Simulation summary

Task: estimate the HSE06@PBE result for a rutile tin dioxide(110) slab (space group #136) (6.8 Å slab).
Answer: conduction band minimum below the vacuum level 6.39 eV
In experiments on SnO2 (rutile, P42/mnm), the electron affinity is 4.5 eV (approximate, from conduction band minimum versus vacuum).

Q: What does WC give for the (11-20) surface of MgCdS2 (space group P3m1) (8.2 Å film)?
A: The conduction band minimum below the vacuum level is 3.89 eV.

Q: What does RPBE give for Zr_Lu (next to 6 S) in LuSF (space group #166) (12.5% Zr doping) (remark: doubtful: the moment doesn't fit the electron count, so bands are partly filled on this k-mesh)?
A: The total magnetic moment per cell is 0.780 μ_B and the largest atomic spin magnetic moment is 0.323 μ_B.

Q: What does DFT (LDA) give for Sc₂Ge₂S₅ (space group #164) (remark: doubtful: it includes the strain energy of another functional's geometry)?
A: The ΔH_f is -1.25 eV per atom.

Task: estimate the DFT-PBEsol result for MnP-type NiSi (space group Pnma).
Answer: V/N 11.8 Å^3/atom
Experiment gives NiSi (Pnma) a volume of 12.15 Å³/atom (diffraction).

Q: What does HSE06@PBE give for a chalcopyrite In₀.₅Ga₀.₅P(110) slab (8.0 Å slab)?
A: The computed minimum direct energy gap is 2.287 eV.
When bulk In0.5Ga0.5P (alloy, F-43m) is measured, the band gap is 1.85 eV (direct).

Q: What does rev-vdW-DF2 give for GeSb₂Se₂Te₂ (space group #160)?
A: The ΔH_f is -0.17 eV per atom.

Task: estimate the WC result for Sn2S3Se (space group Ima2).
Answer: computed largest gap near E_F 0.734 eV and computed ε(lowest unoccupied) − ε(highest occupied) 0.734 eV

Task: estimate the SevenNet-0 (machine-learned potential) result for an IrPdSi₂(100) slab (space group #31) (5.3 Å slab).
Answer: E_surf 1.00 J m-2

Task: estimate the DFT-r2SCAN result for α-germanium selenide.
Answer: computed minimum direct energy gap 1.117 eV
Measurements on it find a smallest direct gap of 1.15 eV (single crystal, room-temperature absorption).

Q: What does PBE+D3 give for the (10-10) surface of LiC6 (space group P6/mmm) (11.2 Å film) (remark: doubtful: it includes the strain energy of another functional's geometry)?
A: The E_surf is 4.06 J m-2.

Task: estimate the DFT-PBEsol result for PbSnSSe (space group #160).
Answer: ΔH_f -0.50 eV per atom

Q: What does DFT-PBE give for an Al₂CTe(112̄0) slab (space group #160) (7.2 Å slab)?
A: The E_surf is 0.45 J m-2.

Q: What does DFT-PBE give for a monoclinic Cr₃Se₄(110) slab (space group #12) (3.5 Å slab)?
A: The electron work function is 4.80 eV.

Q: What does DFT-PBE give for Y_Sc⁰ (site 2 of 4) in YSc₄Al₂N₇ (space group #8) (42-atom host supercell)?
A: The computed largest gap near E_F is 0.393 eV and the computed ε(lowest unoccupied) − ε(highest occupied) is 0.393 eV.

Q: What does DFT-r2SCAN give for SrCa₂F₆ (space group #164)?
A: The ΔH_f is -4.23 eV per atom.

Q: What does PBE+D3(BJ) give for the (10-10) surface of wurtzite CdS (space group P63mc) (7.3 Å film)?
A: The computed E_g is 1.62 eV.
In the lab, bulk CdS (P63mc) shows a band gap of 2.4 eV (295 K).

Task: estimate the DFT-HSE06 result for a sheet of Sb2SeTe2 (space group R3m) (3 layers).
Answer: computed E_g 0.24 eV
Measurements on bulk Sb2SeTe2 (alloy, R-3m) find a band gap of 0.38 eV (4.2 K, infrared transmission).

Q: What does PET-MAD-S 1.6+D3(BJ) (machine-learned potential) give for Sc₄Ga₃AlN₈ (space group #8)?
A: The Voigt–Reuss–Hill shear modulus is 146.3 GPa, the Hill-averaged Young's modulus is 364.6 GPa, the highest Gamma-point phonon wavenumber of the calculated cell is 729.9 cm^-1, the VRH Poisson's ratio is 0.246, the polycrystalline longitudinal sound velocity is 8.926 km/s and the shear sound speed (polycrystalline) is 5.181 km/s.

Task: estimate the DFT-PBE result for AgBiS (space group #62).
Answer: ΔH_f -0.07 eV per atom

Task: estimate the DFT-PBEsol result for Al substituting for Sn in SnGe (space group F-43m) (12.5% Al) (remark: doubtful).
Answer: D(E) averaged from about 0.4 eV below to about 0.4 eV above E_F 0.168 states/eV per atom

Q: What does DFT-PBE give for an AuYS₂(112̄0) slab (space group #156) (11.0 Å slab)?
A: The slab thickness between the outermost nuclei is 9.420 Å.

Task: estimate the LAK result for HfSnTe₄ (space group #10) (remark: doubtful: it includes the strain energy of another functional's geometry).
Answer: ΔH_f -0.40 eV per atom

Task: estimate the PET-OMat-S+D3(BJ) (machine-learned potential) result for v_Si⁰ (site 1 of 2) in MgZnSi₂N₄ (space group #7) (32-atom supercell, referenced to the pure elements).
Answer: formation energy 11.66 eV

Q: What does DFT-PBE give for LuLaB₈ (space group #26)?
A: The D(E) averaged from about 0.4 eV below to about 0.4 eV above E_F is 0.121 states/eV per atom.

Task: estimate the DFT (LDA) result for Pb₂SiGeO₆ (space group #8) (remark: doubtful: the cell and its end members may not have kept one structure).
Answer: energy relative to the composition-weighted average of PbGeO₃ and PbSiO₃ in their Cm forms 59.21 meV/atom

Q: What does LAK give for W substituting for Nb in TiNbCo4 (space group F-43m) (1 in 4)?
A: The D(E) averaged from about 0.4 eV below to about 0.4 eV above E_F is 1.010 states/eV per atom, the degree of spin polarisation around E_F is -16.49 % and the largest atomic spin magnetic moment is 1.736 μ_B.

Q: What does DFT-PBEsol give for an Al₃P₂As(010) slab (space group #44) (5.9 Å slab) (remark: doubtful: the gap is so narrow that the bands may be crossed or inverted)?
A: The computed minimum direct energy gap is 0.564 eV.

Task: estimate the r2SCAN+rVV10 result for Co₂NiSi₆ (space group #139).
Answer: computed E_g 0.00 eV

Q: What does DFT-r2SCAN give for a neutral N vacancy (site 3 of 5) in TaHf5CN5 (space group P3m1) (36-atom cell, from the pure elements) (remark: doubtful)?
A: The formation energy is 3.34 eV.

Task: estimate the PET-MAD-S 1.6 (machine-learned potential) result for HfScZr₂Cu₄Si₈ (space group #107).
Answer: ΔH_f -0.50 eV per atom

Q: What does PET-OMat-S (machine-learned potential) give for v_Si⁰ in willemite-II silicon nitride (in the silicon-rich limit, using a cell of 28 atoms)?
A: The formation energy is 10.09 eV.